YbAgGe (space group P-62m) by RPBE => lattice constant a 7.280 Å, c-axis lattice parameter 4.324 Å [measured: a = 7.05, c = 4.14 Å (hexagonal ZrNiAl-type, 300 K, diffraction)]
SnGeS3 (space group P21/c) by r²SCANh => lattice constant a 7.547 Å, unit cell dimension b 10.834 Å, c-axis lattice parameter 6.832 Å, angle between the a and c axes 106.21 degrees [measured: b = 10.22, c = 6.873 Å (on the paper's own axes)]
BaLa2In2S7 (space group Pbam) by DFT-HSE06 => lattice constant a 11.662 Å, unit cell dimension b 12.481 Å, c-axis lattice parameter 4.074 Å
PrB6 (space group Pm-3m) by r²SCAN+rVV10 => lattice constant a 4.135 Å [measured: a = 4.132 Å (cubic)]